DFT results

crystal & symmetry & system & theory & remark & result & experiment \\
\hline
ordered Sn0.125Ge0.875 & R3 & (0001) in-plane biaxial strain of +2.4% & DFT (PBE) & - & theoretical energy band gap 0.00 eV & Sn0.125Ge0.875 (alloy, Fd-3m): band gap = 0.44 eV (film, 295 K, micro-photoluminescence peak of the direct band-edge emission) \\
In4NPAs2 & Cm & - & DFT (PBE) & - & formation enthalpy -0.05 eV per atom & - \\
anatase-type zirconium oxide & I41/amd & - & hybrid DFT (HSE06) & - & theoretical energy band gap 5.52 eV & ZrO2 (phase not stated): band gap = 5.8 eV (indirect) \\
Ge2SbGaTe5 & P3m1 & - & DFT (r2SCAN) & - & density of states within about 0.2 eV of the Fermi energy 0.248 states/eV per atom & - \\
Ta3Al3C5 & P63/mmc & under 20 GPa pressure & DFT (PBEsol) & - & volume change -6.829 % & - \\
HfZr2O6 & C2 & under uniaxial strain of -1% in the [001] direction & DFT (PBE) & - & theoretical energy band gap 4.58 eV & - \\
copper cobalt sulfide (CuCo2S4) & Fd-3m & (001) in-plane biaxial strain of +1.6% & PET-OMat-S (machine-learned potential) & - & volume per atom 15.4 Å^3/atom & unstrained CuCo2S4 (Fd-3m): volume = 15.14 Å³/atom (diffraction) \\
EuZn2Ge2 & P4/nmm & (110) in-plane biaxial strain of +3% & PET-OMat-S (machine-learned potential) & - & volume per atom 20.9 Å^3/atom & - \\
Ca5As3H & P63/mcm & (0001) in-plane biaxial strain of -2% & DFT (PBEsol) & - & volume per atom 21.6 Å^3/atom & - \\
Pb2HfTiO6 & Fm-3m & - & SCAN & - & volume per atom 12.9 Å^3/atom & - \\
InGa2As3 & Imm2 & - & GFN1-xTB (tight binding) & - & minimum optical phonon frequency ω_min at the Γ point (imaginary modes negative) 37.70 1/cm & - \\
TiAlAs & Fdd2 & - & optB88-vdW & - & volume per atom 16.1 Å^3/atom & - \\
Rb4VS4 & P-43m & +2% biaxial strain in the (110) plane, other dimensions held & DFT (PBE) & - & magnetic moment 0.11 Bohr magnetons per atom & - \\
Sr2CeWS6 & P4/mmm & - & DFT (PBEsol) & - & formation enthalpy -1.24 eV per atom & - \\
TaW3CN3 & P3m1 & - & PET-OMat-S (machine-learned potential) & - & bulk modulus K 347 GPa & - \\
ordered W0.25Mo0.75Te2 & Pm & - & optB88-vdW & - & density of states within about 0.4 eV of the Fermi energy 0.355 states/eV per atom & - \\
nickel (Ni) & - & - & DFT (PBE) & - & bulk modulus K 195 GPa & bulk modulus = 186 GPa \\
MnFe4Co2 & Fmm2 & - & DFT-LDA & - & magnetic moment 1.96 Bohr magnetons per atom & - \\
ordered Hf0.25Zr0.75O2 & R-3m & - & DFT (r2SCAN) & - & volume per atom 10.9 Å^3/atom & - \\
ScSr2VO6 & P4/mmm & under 2 GPa pressure & DFT (PBE) & - & unit cell dimension a 3.996 Å; c-axis length 7.880 Å; D_calc 4.846 g/cm³; mean NN distance 2.090 Å; d_min(Sr–first shell) 2.764 Å; first-shell Sr bond distance (max.) 2.848 Å & - \\
Cd4SeTe3 & P3m1 & - & DFT (PBE) & - & formation enthalpy -0.48 eV per atom & - \\
Zn2InAl3O8 & R-3m & - & SevenNet-0 (machine-learned potential) & - & bulk modulus K 168 GPa & - \\
LaYGa2O6 & P4/mmm & - & DFT (r2SCAN) & - & minimum optical phonon frequency ω_min at the Γ point (imaginary modes negative) -138.6 1/cm & - \\
Al2O3 & Fdd2 & - & DFT (PBE) & - & polycrystalline shear modulus in the Voigt-Reuss-Hill approximation 114.8 GPa; Hill Young's modulus E_H 287.0 GPa & Al2O3 (R-3c): Young's modulus = 380 GPa (FP fiber); Al2O3 (phase not stated): shear modulus = 160 GPa (298 K) \\
Ta3NbAs3P & C2 & +2.4% (001) biaxial strain, out-of-plane dimension fixed & DFT (PBE) & - & strain-induced change in total energy 25.10 meV per atom; ⟨σ_∥⟩ (tension positive) 9.289 GPa & - \\
ordered PbSe0.2Te0.8 & R-3m & under uniaxial strain of -1.5% in the [11-20] direction & DFT (PBEsol) & - & effective mass of electrons 0.12 m₀ & - \\
ordered Hf0.25Ti0.75O2 & Cmmm & under uniaxial strain of +2% in the [100] direction & DFT (PBE) & - & directionally averaged hole effective mass (harmonic mean) 3.734 m₀; strain-induced change in total energy 4.623 meV per atom; stress along the uniaxial loading direction (positive for tension) 6.834 GPa & - \\
wurtzite indium(III) arsenide & - & - & GFN1-xTB (tight binding) & - & volume per atom 28.1 Å^3/atom & InAs (F-43m): volume = 27.79 Å³/atom (diffraction) \\
TiSnO4 & I-4m2 & - & DFT (PBEsol) & - & volume per atom 12.7 Å^3/atom & - \\
BiBr3 & P-31m & - & PBE+D3 & - & theoretical minimum direct energy gap 2.464 eV & - \\
germanium(IV) nitride (Ge3N4) & I-43d & - & DFT (PBE) & - & E − E(P63/m) 58.37 meV per atom & - \\
PbMgFeH6 & F-43m & under 12 GPa pressure & DFT (PBEsol) & doubtful: the gap is so narrow that the bands may be inverted & effective mass of electrons 0.59 m₀ & - \\